delafossite CuGaO<sub>2</sub> (R-3m), (10-10) biaxial strain, ε = +0.5% | r²SCAN50 | calculated smallest direct gap 7.606 eV; vs lab value: unstrained CuGaO2 (Pna21): band gap 1.47 eV (powder, diffuse reflectance absorption edge)
N<sub>4</sub>PbSiZn<sub>2</sub> (Pm) | PBEsol | volume 13 Å³/atom
Cd3Zn2Se2Te3 (R3m) | LMBJ | calculated smallest direct gap 1.511 eV
Ag<sub>3</sub>AuS<sub>2</sub> (R32) | PBEsol | hole mass (harmonic mean over directions) 0.824 m_e | shear modulus (Hill average) 5.97 GPa | Young's modulus (Hill average) 17.31 GPa | elastic constant C11 81.35 GPa | elastic constant C12 64.02 GPa